First-principles data

Task: estimate the DFT-r2SCAN result for ScHfC2 (R-3m).
Answer: net magnetic moment 0.00 μB per atom

Q: What does Meep, on r2SCAN give for BaIr2B2 (I4/mmm)?
A: The wire-grid extinction ratio at 248 nm is 33.3 dB and the wire-grid transmittance at 248 nm is 44 %.

Task: estimate the DFT-HSE06 result for HfGeTe4 (Pm).
Answer: calculated band gap 0.86 eV
Experiment gives HfGeTe4 (Cmc21) a band gap of 0.6 eV (UV-vis-NIR absorption).

Q: What does r2SCAN with the gap of HSE06, with independent particles give for CaBeTi2O6 (Pmc21)?
A: The highest principal long-wave refractive index is 2.18 and the energy of the single oscillator that stands for its dispersion is 7.9 eV.

Q: What does DFT-r2SCAN give for CaAlZr6N8 (P3m1)?
A: The shear modulus is 143 GPa and the Young's modulus is 354 GPa.

Task: estimate the Boltzmann equation in PET-OMat, on a structure that the potential relaxed and DFT didn't result for Mg4NiO5 (Immm) (temperature: 300).
Answer: share of the lattice thermal conductivity that is tunnelling between modes at 300 K by the Boltzmann equation in a learned potential 3.56 %, share of the heat-carrying phonons' scattering that is by four-phonon collisions at 300 K by the Boltzmann equation in a learned potential 6.7 %, free path beyond which half of the heat is carried at 300 K by the Boltzmann equation in a learned potential 59.7 nm, lattice thermal conductivity along a at 300 K by the Boltzmann equation in a learned potential 21.80 W/(m K), lattice thermal conductivity along b at 300 K by the Boltzmann equation in a learned potential 29.43 W/(m K) and lattice thermal conductivity along c at 300 K by the Boltzmann equation in a learned potential 20.06 W/(m K)

Q: What does DFT-HSE06 give for AlNOF4 (P21)?
A: The calculated least direct gap is 4.98 eV.

Task: estimate the DFT-r2SCAN result for V2O3(SeO3)2 (P21/c).
Answer: formation energy -1.67 eV per atom

Q: What does DFT-r2SCAN give for the (102) surface of NaMg4V3O12 (I-42d)?
A: The ionization potential is 6.32 eV.

Q: What does perturbation theory (r2SCAN) give for ordered Mg0.75Cd0.25Sb2 (C222) (temperature: 600, bands: hse06, carriers: electrons, doping: 19)?
A: The electronic permittivity, as AMSET was given it is 14.4.

Task: estimate the r2SCAN+rVV10 result for Mg2CdAs2 (P3m1).
Answer: bulk modulus 61 GPa

Task: estimate the Boltzmann equation in the hybrid HSE06 result for K2B2S5 (Pbcn) (temperature: 300).
Answer: mean width of the phonons, as a share of their frequency, at 300 K by the Boltzmann equation in HSE06 14.55 %